{"formula": "orthorhombic In2(TeO3)3", "sg": "Pnma, no. 62", "xc": "r2SCAN", "remark": "without LO-TO splitting", "highest zone-center phonon frequency [cm-1]": 731}
{"formula": "rhombohedral Ba2Cu3RhF12", "sg": "R-3m, no. 166", "xc": "r2SCAN", "remark": "without LO-TO splitting", "highest zone-center phonon frequency [cm-1]": 562}
{"formula": "monoclinic Na3Mg(CO3)(PO4)", "sg": "P21/m, no. 11", "xc": "r2SCAN", "remark": "without LO-TO splitting", "highest zone-center phonon frequency [cm-1]": 1543}
{"formula": "Ba3AgUS6", "sg": "R-3c", "xc": "r2SCAN+rVV10", "remark": "without LO-TO splitting", "highest zone-center phonon frequency [cm-1]": 355}
{"formula": "kröhnkite-type Na2Cd(SeO4)2·2H2O", "xc": "r2SCAN", "remark": "without LO-TO splitting", "highest zone-center phonon frequency [cm-1]": 3349}
{"formula": "monoclinic Cs2KMn(CN)6", "sg": "P21/c, no. 14", "xc": "r2SCAN", "remark": "without LO-TO splitting", "highest zone-center phonon frequency [cm-1]": 2174, "measured": "highest zone-centre phonon = 2116 cm⁻¹ (powder, infrared absorption)"}
{"formula": "orthorhombic Rb2AgVSe4", "sg": "Fddd, no. 70", "xc": "r2SCAN+rVV10", "remark": "without LO-TO splitting", "highest zone-center phonon frequency [cm-1]": 370}
{"formula": "Sc2GaVO6", "sg": "R3", "xc": "r2SCAN+U", "remark": "without LO-TO splitting", "highest zone-center phonon frequency [cm-1]": 668}
{"formula": "tetragonal CaMnTi2O6", "sg": "P42mc, no. 105", "xc": "r2SCAN+U", "remark": "without LO-TO splitting", "highest zone-center phonon frequency [cm-1]": 791}
{"formula": "orthorhombic LiNO3·3H2O", "sg": "Cmcm, no. 63", "xc": "r2SCAN+rVV10", "remark": "has imaginary modes; without LO-TO splitting", "highest zone-center phonon frequency [cm-1]": 3676}
{"formula": "trigonal Ag2FeInO4", "sg": "P-3m1, no. 164", "xc": "r2SCAN+U", "remark": "without LO-TO splitting", "highest zone-center phonon frequency [cm-1]": 657}
{"formula": "InGaCrF6", "sg": "C2", "xc": "r2SCAN+U", "remark": "without LO-TO splitting", "highest zone-center phonon frequency [cm-1]": 519}
{"formula": "Bi2MgMnO6", "sg": "R3", "xc": "r2SCAN+U", "remark": "without LO-TO splitting", "highest zone-center phonon frequency [cm-1]": 682}
{"formula": "LaNiIn", "sg": "P-62m", "xc": "r2SCAN", "remark": "without LO-TO splitting", "highest zone-center phonon frequency [cm-1]": 179}
{"formula": "orthorhombic Fe3O4", "sg": "Imma, no. 74", "xc": "PBEsol+U", "remark": "has imaginary modes; without LO-TO splitting", "highest zone-center phonon frequency [cm-1]": 653, "measured": "Fe3O4 (magnetite (inverse spinel), Fd-3m): highest zone-centre phonon = 667 cm⁻¹ (micro-Raman)"}
{"formula": "γ-P3N5", "sg": "Imm2", "xc": "r2SCAN", "remark": "without LO-TO splitting", "highest zone-center phonon frequency [cm-1]": 1194}
{"formula": "BaAg2MgF6", "sg": "P21/c", "xc": "r2SCAN", "remark": "has imaginary modes; without LO-TO splitting", "highest zone-center phonon frequency [cm-1]": 483}
{"formula": "Ag2HgSiTe2Se2", "sg": "Fmm2", "xc": "r2SCAN+rVV10", "remark": "has imaginary modes; without LO-TO splitting", "highest zone-center phonon frequency [cm-1]": 383}
{"formula": "FeSnSbO6", "sg": "P42nm", "xc": "r2SCAN+U", "remark": "without LO-TO splitting", "highest zone-center phonon frequency [cm-1]": 774}
{"formula": "rhombohedral Ag6TiF12", "sg": "R-3, no. 148", "xc": "r2SCAN", "remark": "without LO-TO splitting", "highest zone-center phonon frequency [cm-1]": 589}
{"formula": "orthorhombic SrIrO4", "sg": "Pbcm, no. 57", "xc": "r2SCAN", "remark": "without LO-TO splitting", "highest zone-center phonon frequency [cm-1]": 753}
{"formula": "tetragonal Sr2ScO3Cl", "sg": "P4/nmm, no. 129", "xc": "r2SCAN", "remark": "without LO-TO splitting", "highest zone-center phonon frequency [cm-1]": 660}
{"formula": "tetragonal La4Ni3O10", "sg": "I4/mmm, no. 139", "xc": "r2SCAN+U", "remark": "has imaginary modes; without LO-TO splitting", "highest zone-center phonon frequency [cm-1]": 652}
{"formula": "monoclinic Ba2Cu2HfSe5", "sg": "C2/m, no. 12", "xc": "r2SCAN+rVV10", "remark": "without LO-TO splitting", "highest zone-center phonon frequency [cm-1]": 216}
{"formula": "ZnCoSi2O6", "sg": "C2/c", "xc": "r2SCAN+U", "remark": "without LO-TO splitting", "highest zone-center phonon frequency [cm-1]": 1062}
{"formula": "tetragonal Ba2RhO4", "sg": "I41/acd, no. 142", "xc": "r2SCAN", "remark": "without LO-TO splitting", "highest zone-center phonon frequency [cm-1]": 609}
{"formula": "hexagonal Ca6MnN5", "sg": "P63/mcm, no. 193", "xc": "r2SCAN", "remark": "without LO-TO splitting", "highest zone-center phonon frequency [cm-1]": 754}
{"formula": "C12H12Na2O14Rb2", "sg": "P-1", "xc": "r2SCAN+rVV10", "remark": "has imaginary modes; without LO-TO splitting", "highest zone-center phonon frequency [cm-1]": 3537}
{"formula": "SrVO3Cl", "sg": "Pnma", "xc": "r2SCAN", "remark": "without LO-TO splitting", "highest zone-center phonon frequency [cm-1]": 1028}
{"formula": "triclinic C2H14F2Fe2N2O10S2", "sg": "P-1, no. 2", "xc": "r2SCAN+U+rVV10", "remark": "without LO-TO splitting", "highest zone-center phonon frequency [cm-1]": 3619}
{"formula": "trigonal CaBiRhO6", "sg": "P-31c, no. 163", "xc": "r2SCAN", "remark": "has imaginary modes; without LO-TO splitting", "highest zone-center phonon frequency [cm-1]": 651}
{"formula": "rhombohedral Sc3In3HfSe8", "sg": "R-3m, no. 166", "xc": "r2SCAN+rVV10", "remark": "without LO-TO splitting", "highest zone-center phonon frequency [cm-1]": 273}